Zn2PtY3 (space group P4/mmm) by WC -> V/N 21.3 A^3/atom
Pd2Nb3Zr5 (space group Amm2) by vdW-DF3-opt2 -> V/N 19.3 A^3/atom
Ga2In4P3As3 (space group P3m1), at 4 GPa by DFT-LDA -> V/N 23.2 A^3/atom
CrMgCa2O6 (space group I4/m) by GGA-PBEsol -> V/N 10.6 A^3/atom
Pb5SnTe6 (space group C2/m), +1.5% biaxial strain in the (100) plane by PET-MAD-S 1.6 (machine-learned potential) -> V/N 35.1 A^3/atom
titanium disulfide (space group P4_2/mnm), at 4 GPa by PET-MAD-S 1.6 (machine-learned potential) -> V/N 18.6 A^3/atom [measured: TiS2 (C2/m) at ambient pressure: volume 39.12 Å³/atom (diffraction)]
ScGe2SbSe2S3 (space group Cm) by HSE12+SOC -> V/N 24.7 A^3/atom
Pb6SiO8 (space group F-43m) by r²SCAN+rVV10 -> V/N 19.6 A^3/atom
Rb2NaRhI4Br2 (space group C2/m), at 1 GPa by r2SCAN meta-GGA -> V/N 35.0 A^3/atom
AlB3N4 (space group P-43m), +1.5% uniaxial strain along [111] by DFT-LDA -> V/N 6.9 A^3/atom
1T-platinum disulfide by rev-vdW-DF2 -> V/N 18.2 A^3/atom [measured: volume 18.26 Å³/atom (diffraction)]
purple plague (AuAl2), -1% biaxial strain in the (111) plane by SCAN -> V/N 17.6 A^3/atom [measured: unstrained AuAl2 (Fm-3m): volume 18.00 Å³/atom (diffraction)]
TaK7O6 (space group R3) by OFR2 -> V/N 17.5 A^3/atom
CaAs3 (space group C2/m) by r2SCAN meta-GGA -> V/N 23.4 A^3/atom [measured: CaAs3 (P-1): volume 22.86 Å³/atom (diffraction)]
GaInCu2Se4 (space group I-4) by DFT-LDA -> V/N 23.0 A^3/atom
GaCuC4N4 (space group P-43m) by PET-OMat-S (machine-learned potential) -> V/N 20.1 A^3/atom
Sr6S5Se (space group C2/m), +1.5% biaxial strain in the (001) plane by GGA-PBEsol -> V/N 27.6 A^3/atom
PdNb2Zr2 (space group I4/mmm) by r2SCAN meta-GGA -> V/N 19.1 A^3/atom
PbGe2STe2 (space group Cm) by MACE-MPA-0 (machine-learned potential) -> V/N 28.6 A^3/atom
Mn2Co4In5Ga (space group I4/mmm) by GGA-PBEsol -> V/N 14.7 A^3/atom
BaGa2O4 (space group I41/a) by GGA-PBEsol -> V/N 13.8 A^3/atom
Zr4SiGe (space group Imma) by HSE06 hybrid DFT -> V/N 19.8 A^3/atom
Ag3CuAl2 (space group P3m1) by AM05 -> V/N 15.6 A^3/atom
TiHfGe2O8 (space group I-4) by PET-OMat-S (machine-learned potential) -> V/N 10.2 A^3/atom